Computed values

Within PBEsol+U, NbFeBiSrO6 [No. 146] ((0001)-plane biaxial strain: -2.25%) is found to have a largest spin moment on one atom of 3.781 μB.

VAg3F7 [No. 8] (constrained to the Ag3MnF7 lattice) was studied in MS-PBEl, where its largest spin moment on one atom equals 1.084 μB.

C16H24F4CuN2 [No. 5] was studied in HSE06+D3, where its largest spin moment on one atom equals 0.783 μB.

CrCa2O4 [No. 139] (↑↓↑↓ spin stacking of (001) planes) was studied in HSE06, where its largest spin moment on one atom equals 1.874 μB.

Within r2SCAN, DyBa2SbO6 [No. 225] is found to have a largest spin moment on one atom of 4.822 μB.

HfCo2NiO6 [No. 146] ((0001)-plane biaxial strain: +1.6%) was studied in PBEsol+U (remark: doubtful: the run may have ended in a false, metastable or unconverged electronic or spin state), where its largest spin moment on one atom equals 2.879 μB.

Experiment gives FeBr3 (R-3) an ordered moment of 4.9 μB (single crystal, for Fe, 4.8 K, single-crystal neutron diffraction). Within rVV10, iron tribromide [No. 148] (remark: not the ground state) is found to have a largest spin moment on one atom of 3.796 μB.

Within HSE06, HoSb2O4Cl [No. 123] is found to have a largest spin moment on one atom of 3.956 μB.

MnBa2Se4 [No. 69] (-3% [100] uniaxial strain, lateral dimensions fixed) was studied in PBEsol (remark: not the ground state), where its largest spin moment on one atom equals 2.860 μB, its energy relative to the unstrained cell equals 6.088 meV/atom and its uniaxial stress, positive in tension equals -2.657 GPa.

ZnCr [No. 129] (90° spin spiral) was studied in r2SCAN, where its largest spin moment on one atom equals 0.124 μB and its energy relative to the parallel start equals -0.231 meV per Cr atom.

NiF3 [R-3] was studied in vdW-DF2, where its largest spin moment on one atom equals 1.260 μB.

Within rSCAN, CrCdTlBr6 [No. 149] (constrained to the TlCdCrCl6 lattice) is found to have a largest spin moment on one atom of 2.797 μB.

BaLaNiRuO6 [I-4] was studied in mBEEF, where its largest spin moment on one atom equals 2.061 μB.

Within r2SCAN, gadolinium disulfide [No. 14] is found to have a largest spin moment on one atom of 6.762 μB.

AuRuF6 [No. 166] was studied in HSE06, where its largest spin moment on one atom equals 1.901 μB.

Within PBEsol, Eu2Cs2AsSb [No. 99] is found to have a largest spin moment on one atom of 6.627 μB.

FeGe2F6 [No. 2] ((001)-plane biaxial strain: -3%) was studied in vdW-DF-C09, where its largest spin moment on one atom equals 3.646 μB.

cobalt mononitride [No. 225] was studied in HSE12s, where its largest spin moment on one atom equals 0.000 μB.

Within rev-vdW-DF2+U+SOC, NiMnTe2O8 [No. 164] (constrained to the MnNiSe2O8 lattice) is found to have a largest spin moment on one atom of 4.639 μB and a largest orbital moment on one atom, in size of 0.181 μB.

When CrVO4 (CrVO4 type, Cmcm) is measured, the ordered moment is 2.1 μB (for Cr, neutron diffraction). α-MnMoO4-type chromium(III) vanadate was studied in EV93, where its largest spin moment on one atom equals 2.734 μB.

Within LDA, MnMoIr6 [P-6m2] (spins parallel) is found to have a largest spin moment on one atom of 2.183 μB.

C32H22CuN8O4S4 [No. 1] (pressurized to 4 GPa) was studied in rVV10+SOC (remark: doubtful), where its largest spin moment on one atom equals 0.017 μB.

Within rVV10, MnLa2MgO6 [No. 148] is found to have a largest spin moment on one atom of 2.486 μB, a magnetocrystalline anisotropy (positive for an easy axis) of 0.005 meV/atom, a magnetocrystalline anisotropy per volume (positive for an easy axis) of 0.062 MJ/m³ and an orbital moment of the most magnetic element of -0.020 μB.

In the lab, NiPS3 (C2/m) shows an ordered moment of 1.05 μB (monoclinic layered honeycomb, for Ni, quoted from earlier experiment). Within LDA, nickel hexathiohypodiphosphate [No. 12] is found to have a largest spin moment on one atom of 0.949 μB.